Compound  Symmetry  System  experiment  Method  Average volume per atom [A^3/atom]
Ru2CeSi2  I4/mmm  -1% biaxial strain parallel to (100)  unstrained Ru2CeSi2 (I4/mmm): volume 17.15 Å³/atom (diffraction)  PBEsol  16.4
HgZn3STe3  Pmm2  -  -  Stillinger-Weber (force field)  27.3
Co3IrSi4  Pm  -  -  PBE  12.3
rock-salt CaTe  Fm-3m  -2% uniaxial strain along [001]  unstrained CaTe (Fm-3m): volume 31.93 Å³/atom (diffraction)  PET-MAD-S 1.6 (machine-learned potential)  32.1
Pb3Cd3Sb2WO14  P321  -  -  CHGNet 0.3.0 (machine-learned potential)  17.3
ordered ZnS0.5Se0.5  P3m1  -  -  PBE  22.0
B2 RuTi  -  -  volume 14.47 Å³/atom (diffraction)  rSCAN  14.4
silicon  Ia-3  under 3 GPa pressure  Si (Ia-3) at ambient pressure: volume 18.26 Å³/atom (diffraction)  r2SCAN  17.8
Al2Ga  Immm  -  -  PBE  17.1
SrLi2  Fd-3m  -  -  LDA  29.3
indium monosulfide  I4/mcm  -  InS (Pnnm): volume 23.29 Å³/atom (diffraction)  r2SCAN  25.6
α-alane (aluminum hydride)  -  -  AlH3 (Pnnm): volume 9.52 Å³/atom (293 K, diffraction)  PBE  8.6